Simulation summary

According to r2SCAN+D3(BJ), Hg3GeS4 (P1) has a V/N of 23.5 Å³/atom.
At the PET-OMAD-S (machine-learned potential) level, Ga5P2As2Sb (R3m) (-0.5% biaxial strain in the (10-10) plane) shows a V/N of 22.5 Å³/atom.
According to LAK, Sr4As (Pm-3m) has a V/N of 48.3 Å³/atom.
At the HSE06 level, Ti (Pm-3n) shows a V/N of 18.0 Å³/atom. In experiments on Ti (P63/mmc), the volume is 17.66 Å³/atom (diffraction).
According to r2SCAN+SOC, Sn2SeS3 (R-3m) has a V/N of 24.6 Å³/atom.
At the vdW-DF3-opt2 level, KTlHfF6 (P312) shows a V/N of 19.5 Å³/atom.
According to HSEsol, BaAuSn (P63/mmc) has a V/N of 31.3 Å³/atom.
According to N12, Rb6OTe2 (Fm-3m) has a V/N of 38.6 Å³/atom.
According to r²SCAN, HfPt2O6 (P-31m) has a V/N of 11.4 Å³/atom.
According to PET-MAD-S 1.6+D3(BJ) (machine-learned potential), rock salt CdS (Fm-3m) has a V/N of 19.8 Å³/atom. In the lab, CdS (F-43m) shows a volume of 24.81 Å³/atom (diffraction).
According to r²SCAN, MnPt2Ni2 (C2/m) has a V/N of 13.4 Å³/atom.
According to PET-MAD-S 1.6 (machine-learned potential), Mo5Al (P2/m) has a V/N of 15.4 Å³/atom.